Computed values

We ran TPSS on cadmium dolomite (CdMgC<sub>2</sub>O<sub>6</sub>) and found that its calculated band gap is 4.0 eV. When In<sub>2</sub>AlPSb<sub>2</sub> (space group I-4m2, No. 119) is calculated with PET-OMAD-S (machine-learned potential), the C44 is 32.34 GPa, the Poisson's ratio (Voigt–Reuss–Hill average) is 0.290, the empirically estimated Vickers hardness is 3.723 GPa, the longitudinal wave velocity of the polycrystalline aggregate is 4.090 km s⁻¹, the polycrystalline transverse sound velocity is 2.223 km s⁻¹ and the Debye temperature derived from elastic moduli is 239.1 K. We ran r²SCAN on ZrTiHf<sub>2</sub>N<sub>4</sub> (space group I-4m2, No. 119) and found that its ΔE<sub>f</sub> is -1.9 eV atom⁻¹. When WNbCSi (space group Pmm2, No. 25) is calculated with PET-OMat-S (machine-learned potential), the average volume per atom is 14 Å³/atom. When antiperovskite Sc<sub>3</sub>InN (space group Pm-3m, No. 221) is calculated with r²SCAN, the ΔE<sub>f</sub> is -1.3 eV atom⁻¹. When wurtzite BeO (space group P63mc) (at 6 GPa) is calculated with GW (G₀W₀@PBE), the calculated E<sub>g</sub>^dir is 10.70 eV. When BeO (wurtzite, P63mc) at ambient pressure is measured, the band gap is 10.6 eV. When HfNiSi (space group F-43m, No. 216) is calculated with PBE, the hole conductivity effective mass (directional harmonic mean) is 0.673 m0, the Hill-averaged shear modulus G<sub>H</sub> is 87.14 GPa, the Hill Young's modulus E<sub>H</sub> is 220.2 GPa, the C11 is 269.7 GPa and the C12 is 97.94 GPa. We ran PBE+D3(BJ) on 3C-SiC (space group F-43m) (+2% uniaxial strain along [110]) and found that its calculated band gap is 1.2 eV. As measured, unstrained SiC (cubic, F-43m) has a band gap of 2.39 eV (300 K).